{"compound": "rhombohedral Ti5Ge2N8", "space_group": "#166", "method": "r2SCAN", "shear modulus [GPa]": 94, "Young's modulus [GPa]": 226}
{"compound": "cubic antiperovskite Mg3PN", "method": "r2SCAN", "density [g/cm³]": 2.75, "energy above competing phases [meV/atom]": 14, "cohesive energy [eV/atom]": 3.55}
{"compound": "hexagonal ordered W0.5Mo0.5SeS", "space_group": "#187", "method": "HSE06+D3", "calculated least direct gap [eV]": 1.14, "density [g/cm³]": 7.83, "energy above competing phases [meV/atom]": 45, "experimental value": "W0.5Mo0.5SeS (alloy, P63/mmc): optical gap = 1.74 eV (nanostructure, UV-Vis absorbance)"}
{"compound": "Ni2SiO4", "space_group": "Fd-3m", "system": "temperature: 300, grain: 20", "method": "r2SCAN+U", "remark": "without scattering by spins", "lattice thermal conductivity in its best direction at 300 K by the Boltzmann equation in r2SCAN+U [W/(m K)]": 28.06, "mean lattice thermal conductivity with one isotope of each element at 300 K by the Boltzmann equation in r2SCAN+U [W/(m K)]": 28.81, "lattice thermal conductivity along a at 300 K by the Boltzmann equation in r2SCAN+U [W/(m K)]": 28.06, "lattice thermal conductivity along b at 300 K by the Boltzmann equation in r2SCAN+U [W/(m K)]": 28.06, "lattice thermal conductivity along c at 300 K by the Boltzmann equation in r2SCAN+U [W/(m K)]": 28.06}
{"compound": "triclinic NbRe5Te8", "space_group": "#1", "method": "HSE06", "calculated least direct gap [eV]": 1.26}
{"compound": "orthorhombic copper antimony ditelluride", "space_group": "#62", "method": "HSE06", "calculated band gap [eV]": 0.85}
{"compound": "BaSnW2O8", "space_group": "P21", "method": "r2SCAN+rVV10", "net magnetic moment [μB/atom]": 0.00}
{"compound": "rhombohedral MgHfWO6", "space_group": "#146", "method": "r2SCAN", "remark": "without LO-TO splitting", "highest zone-center phonon frequency [cm-1]": 922}